First-principles data

Crystal  Space group  System  experiment  Functional  Remark  Result
Cs2CuAsI6  Fm-3m  -  -  SevenNet-0 (machine-learned potential)  -  second-order elastic constant C11 11.57 GPa; second-order elastic constant C12 27.16 GPa; second-order elastic constant C44 8.48 GPa
tetragonal Ni15Al4Sb  P4/mmm  -  -  DFT-PBE  -  volume 11.6 A^3/atom
SrCaO2  P4/mmm  -  -  DFT-PBEsol  -  lattice parameter a 3.519 Å; cell parameter along the c axis 4.971 Å; mass per unit volume 4.309 g/cm³; mean nearest-neighbor separation 2.485 Å
CuPt-ordered In0.5Ga0.5P  -  -  In0.5Ga0.5P (alloy, F-43m): highest zone-centre phonon 372 cm⁻¹ (infrared transmission)  GFN1-xTB (tight binding)  without LO-TO splitting  highest-frequency Γ mode without LO–TO splitting 344 cm^-1
beta-Ag2Te  P21/c  -  a = 8.162, b = 4.467, c = 8.973 Å (monoclinic beta phase, P21/c setting, on the paper's own axes), density 8.4 g/cm³ (hessite, calculated from X-ray cell)  DFT-PBEsol  -  lattice parameter a 7.835 Å; length of lattice vector b 4.405 Å; cell parameter along the c axis 8.986 Å; mass per unit volume 8.711 g/cm³; mean nearest-neighbor separation 2.822 Å; lattice angle β of the conventional cell 122.4 °
CuO  P42/mmc  -  CuO (C2/c): volume 10.13 Å³/atom (diffraction)  PBE+U  -  volume 10.9 A^3/atom
orthorhombic Na2CuP  Cmcm  [100] axis strained uniaxially by +2.4%  unstrained Na2CuP (Cmcm): volume 20.05 Å³/atom (diffraction)  DFT-PBEsol  -  volume 19.6 A^3/atom
monoclinic Si8C7Ge  Pm  -  -  DFT-PBE  -  volume 11.5 A^3/atom
orthorhombic Ba2SrTi3O9  Cmmm  -  -  rigid-ion Morse (force field)  -  volume 12.6 A^3/atom
rutile TiO2  P42/mnm  -  band gap 3.05 eV (rutile, 298 K)  GW (G₀W₀@PBE)  -  calculated electronic band gap 3.13 eV
rhombohedral Ga2O3  R-3  using the Al2O3 cell parameters  unstrained Ga2O3 (β, C2/m): smallest direct gap 4.9 eV (ARPES)  HSEsol  -  calculated smallest direct gap 5.881 eV
sulvanite-type Cu3NbS4  -  -  volume 20.80 Å³/atom (294 K, diffraction)  DFT (r2SCAN)  -  volume 20.6 A^3/atom
Zn7SSe6  Imm2  +2.4% uniaxial strain along [100], other dimensions held  -  PET-OMAD-S (machine-learned potential)  -  strain energy 4.190 meV atom⁻¹; σ (uniaxial, tension positive) 2.516 GPa
monoclinic WRe2SnTe8  Pm  under 4 GPa  -  PBE+D3(BJ)  -  calculated electronic band gap 0.00 eV
cubic Mg4Ag3Au  Im-3m  -0.75% (001) biaxial strain  -  DFT (r2SCAN)  doubtful: the k-mesh, or the interpolation on it, may be too coarse  mass per unit volume 7.238 g/cm³; mean nearest-neighbor separation 2.845 Å; shortest center-to-vertex distance in the Mg coordination polyhedron 2.845 Å; first-shell Mg bond distance (max.) 2.845 Å; lattice strain Δd/d0 of the (001) planes 0.818 %
rhombohedral CdGePAs  R3m  [0001] axis strained uniaxially by -2%  -  DFT (LDA)  -  density of states within about 0.2 eV of the Fermi energy 0.338 states/eV per atom
trigonal ordered Ga0.5Al0.5As0.5Sb0.5  P3m1  -  -  PW91  without LO-TO splitting  highest-frequency Γ mode without LO–TO splitting 343 cm^-1
cubic PbTiO3  Pm-3m  input space group Pmmm, No. 47  PbTiO3 (macedonite, P4mm): formation enthalpy -1198.7 kJ/mol (298.15 K)  SevenNet-l3i5 (machine-learned potential)  -  formation enthalpy -2.29 eV atom⁻¹
W2Se3Te  -  sheet, +1.5% uniaxial strain in its plane, at right angles to a shortest lattice vector  -  Stillinger-Weber (force field)  -  strain energy 2.554 meV atom⁻¹; uniaxial stress as force per unit width (positive for tension) 1.671 N/m
hexagonal ordered W0.25Mo0.75S2  P-6m2  -  -  GFN1-xTB (tight binding)  doubtful: it relaxed to a cell whose proportions differ from the given one's by over 8%  second-order elastic constant C13 12.27 GPa; second-order elastic constant C33 82.61 GPa; second-order elastic constant C44 7.83 GPa; Poisson's ratio from the Hill-averaged bulk and shear moduli 0.291
AuCuO4Br2  -  two-dimensional (2D) nanosheet  -  DFT-PBE  -  calculated smallest direct gap 0.733 eV
MgZnSe2  P3m1  -  -  LAK  -  calculated smallest direct gap 2.543 eV
tetragonal Ga2AlPAs2  I-4m2  -  -  optB88-vdW  -  incompressibility 66 GPa
Ruddlesden-Popper Ba2ZrO4  -  -  volume 17.16 Å³/atom (diffraction)  SCAN  -  volume 17.0 A^3/atom
tetragonal Ge2SiN4  I-42d  [100] axis strained uniaxially by -3%  -  MACE-MPA-0+D3(BJ) (machine-learned potential)  -  strain energy 5.536 meV atom⁻¹; σ (uniaxial, tension positive) -5.186 GPa
Cr3Si-type V3Pt  -  -  a = 4.817 Å (A15)  DFT-PBE  -  lattice parameter a 4.811 Å; mass per unit volume 10.38 g/cm³; mean nearest-neighbor separation 2.476 Å; shortest center-to-vertex distance in the V coordination polyhedron 2.405 Å; first-shell V bond distance (max.) 2.946 Å
TaWTe4  P-6m2  -  -  DFT (LDA)  -  density of states within about 0.2 eV of the Fermi energy 0.547 states/eV per atom
tetragonal ordered W0.5Mo0.5O3  P4mm  -  -  HSE06@PBE  -  calculated electronic band gap 1.81 eV
orthorhombic Mn2CoNiP2  Pmn2_1  +4.5% (001) biaxial strain  -  DFT (LDA)  -  volume 11.2 A^3/atom
cubic CsCdCl3  -  -  -  DFT-PBE  -  Poisson's ratio from the Hill-averaged bulk and shear moduli 0.297; polycrystalline longitudinal sound velocity 3.555 km/s; transverse elastic wave velocity in the polycrystal 1.909 km/s; θD from the mean sound velocity 204.2 K
orthorhombic ordered Cu2Sb0.25As0.75  Amm2  -0.5% (010) biaxial strain  -  DFT (r2SCAN)  -  first-shell Cu bond distance (max.) 2.771 Å; lattice strain Δd/d0 of the (010) planes 0.532 %
hexagonal DyH3O3  P6_3/m  -  -  DFT (r2SCAN)  -  largest local magnetic moment (spin contribution) 4.858 Bohr magnetons